First-principles data

Compound	Symmetry	System	observed	Theory	Remark	Result
6R-calcium disilicide(11-20) slab	-	3.8 Å slab	-	PBEsol	-	density of states N(E) averaged over approximately E_F ± 0.2 eV 0.471 states/eV per atom
Zr2SeTe3	P3m1, no. 156	neutral vacancy on the Te sublattice (V(Te)) (site 3 of 3), supercell size: 24 atoms	-	LDA	-	density of states N(E) averaged over approximately E_F ± 0.4 eV 0.422 states/eV per atom
HfVB2(100) slab	Pmn21, no. 31	9.2 Å slab	-	PBEsol	-	E_vac − E_F 3.9 eV
W2MoSi6	Fmmm, no. 69	neutral Si-on-W antisite (Si(W)), 27-atom supercell, referenced to the pure elements	-	PBE	doubtful: it includes the strain energy of another functional's geometry	defect formation energy 4.6 eV
chalcopyrite magnesium silicon arsenide	-	Sn substituting for Si (Sn(Si)), site fraction 1/8	undoped MgSiAs2 (I-42d): optical gap 1.83 eV (at an unstated temperature)	PBEsol	-	computed largest spacing between adjacent energy levels near the Fermi level 1.117 eV; computed energy separation between the highest filled and lowest empty states 1.117 eV
Al12Sb3PAs8	Cm, no. 8	-	-	PBE	doubtful	conduction-band effective mass 0.35 m_0
GeSi15	P3m1	neutral Si interstitial, 48-atom cell	-	HSE06	doubtful	cell spin magnetic moment 0.500 μ_B; largest single-site spin moment (m_max) 0.091 μ_B
MoSiC2	P3m1, no. 156	neutral vacancy on the Si sublattice (V(Si)) (site 1 of 2), 32-atom supercell, referenced to the pure elements	-	rev-vdW-DF2	doubtful: it includes the strain energy of another functional's geometry	defect formation energy 5.8 eV